Q: What does PBEsol give for NiCo3Ge2Si2 (Pm)?
A: The D(E) averaged from about 0.2 eV below to about 0.2 eV above EF is 0.390 states/eV per atom.

Task: estimate the LDA result for AgMo3 (P2/m).
Answer: D(E) averaged from about 0.2 eV below to about 0.2 eV above EF 0.727 states/eV per atom

Q: What does PBE give for Ga2InAs3 (P63mc)?
A: The cell length a is 4.156 Å, the c lattice constant is 20.63 Å, the volumetric mass density is 5.155 g/cm3 and the ⟨dNN⟩ is 2.524 Å.

Task: estimate the PBEsol result for AgInO (Cmme).
Answer: volume 17.9 Å³ per atom

Task: estimate the PET-MAD-S 1.6 (machine-learned potential) result for Pb3Ge5 (P3m1).
Answer: bulk modulus 43 GPa

Q: What does PBE give for NiMnO2 (P3m1) (remark: doubtful)?
A: The formation energy from the elements is -0.89 eV/atom.

Q: What does PBE give for LuYAl2O6 (R32)?
A: The mh* (harmonic average over directions) is 0.899 m_0.

Q: What does PBE give for scandium monoarsenide (Fm-3m) (constrained to the HoAs lattice) (remark: without LO-TO splitting)?
A: The top zone-centre optical mode is 142 cm^-1.

Q: What does PET-MAD-S 1.6 (machine-learned potential) give for Mo3W2Nb (Cmm2) (-1.5% (010) biaxial strain)?
A: The volume is 15.9 Å³ per atom.

Task: estimate the SevenNet-l3i5 (machine-learned potential) result for SiZrO4 (I-4m2) (-1.2% biaxial strain in the (001) plane).
Answer: volume 11.7 Å³ per atom
Experiment gives unstrained SiZrO4 (I41/amd) a volume of 10.90 Å³/atom (diffraction).

Task: estimate the PBE result for ZnO (F-43m) (remark: without LO-TO splitting).
Answer: top zone-centre optical mode 359 cm^-1
When ZnO (P63mc) is measured, the highest zone-centre phonon is 551.7 cm⁻¹ (single crystal, 10 K, inelastic neutron scattering).

Q: What does r2SCAN give for Al3SbAs2O12 (C2)?
A: The volume is 14.2 Å³ per atom.

Task: estimate the GW (G0W0@LDA) result for common salt.
Answer: theoretical Eg (direct) 8.155 eV
When NaCl (Fm-3m) is measured, the band gap is 8.75 eV (at an uncertain temperature).

Task: estimate the PBE result for BiLiCs2Cl6 (Fm-3m).
Answer: theoretical Eg (direct) 3.987 eV

Task: estimate the GFN1-xTB (tight binding) result for Mo2SSe3 (P-3m1) (remark: doubtful: it relaxed to a cell whose proportions differ from the given one's by over 8%).
Answer: volume 19.7 Å³ per atom

Q: What does PBEsol give for GaFe2Mn (I4/mmm) (+2.25% (001) biaxial strain)?
A: The cell length a is 3.971 Å, the c lattice constant is 5.732 Å, the volumetric mass density is 8.691 g/cm3, the ⟨dNN⟩ is 2.449 Å, the shortest Fe–neighbor distance in the first coordination shell is 2.449 Å and the longest Fe bond length in the first coordination shell is 2.449 Å.

Q: What does HSE06 give for KLaNBr (R3m) (-0.8% biaxial strain in the (11-20) plane)?
A: The theoretical Eg (direct) is 3.595 eV.

Task: estimate the PBE result for Pb4SnInLa4 (P4/m).
Answer: formation energy from the elements -0.55 eV/atom

Task: estimate the MACE-MPA-0+D3(BJ) (machine-learned potential) result for PbBaCs2I6 (P4/mmm).
Answer: volume 55.0 Å³ per atom

Q: What does r2SCAN give for AlInP2 (P3m1)?
A: The volume is 23.0 Å³ per atom.

Task: estimate the PBEsol result for Li2ClBr (Amm2).
Answer: formation energy from the elements -1.69 eV/atom

Q: What does MACE-MPA-0 (machine-learned potential) give for Ni3TaGeSi3 (Pm) (remark: doubtful: it relaxed to a cell whose proportions differ from the given one's by over 8%)?
A: The volume is 13.7 Å³ per atom.

Task: estimate the PBE result for GaScO3 (R3c) (-2% axial strain in the [0001] direction) (remark: doubtful).
Answer: mh* (harmonic average over directions) 2.012 m_0

Task: estimate the PBE result for TaTiO4 (I-4m2) (+2% axial strain in the [100] direction).
Answer: D(E) averaged from about 0.2 eV below to about 0.2 eV above EF 0.587 states/eV per atom, spin polarisation in the vicinity of the Fermi level 84.47 %, largest local magnetic moment (spin contribution) 0.635 Bohr magnetons, E_strained − E_unstrained 0.604 meV atom⁻¹ and uniaxial stress σ (positive in tension) 1.995 GPa